DFT results

crystal & symmetry & system & functional & remark & cell volume per atom [Å³/atom] & expt. \\
\hline
SnGeO4 & Cmmm & - & DFT (PBEsol) & - & 10.8 & - \\
RuCo2NiSi8 & R3m & under uniaxial strain of -1.5% in the [11-20] direction & r2SCAN meta-GGA & - & 13.1 & - \\
RhPd & R-3m & (0001) in-plane biaxial strain of +1.5% & DFT (PBEsol) & - & 14.3 & - \\
RuTiCN & P6_3mc & - & MACE-MPA-0 (machine-learned potential) & - & 9.8 & - \\
tetramanganese nitride & P-43m & - & DFT (PBEsol) & doubtful & 10.1 & Mn4N (Pm-3m): volume 11.57 Å³/atom (diffraction) \\
KBiTi2O6 & Fm-3m & - & DFT (PBE) & - & 12.1 & - \\
HZO & P-4m2 & (001) in-plane biaxial strain of -2% & DFT (PBEsol) & - & 10.6 & - \\
Al4PAs2Sb & Amm2 & - & GFN1-xTB (tight binding) & - & 22.3 & - \\
SrSnBi2 & I4/mmm & +1.6% uniaxial strain along [110] & r2SCAN meta-GGA & - & 31.7 & - \\
FePd2 & P-3m1 & - & PET-OMat-S (machine-learned potential) & - & 14.4 & - \\
Y5Al3O12 & P-1 & - & MACE-MPA-0 (machine-learned potential) & - & 11.6 & - \\
FeCoNi2 & Pmmm & (001) in-plane biaxial strain of -1% & SevenNet-l3i5 (machine-learned potential) & - & 10.9 & - \\
Ir2PtNiAl4 & Pm & - & SevenNet-0 (machine-learned potential) & - & 13.8 & - \\
copper silver selenide & Cmcm & at a pressure of 10 GPa & DFT-LDA & - & 14.5 & AgCuSe (Pmmn) at ambient pressure: volume 17.57 Å³/atom (diffraction) \\
Hf2ZrSnO8 & Pmm2 & - & DFT (PBEsol) & - & 11.1 & - \\
CoPt3GeSi3 & Pm & - & MACE-MPA-0 (machine-learned potential) & - & 14.7 & - \\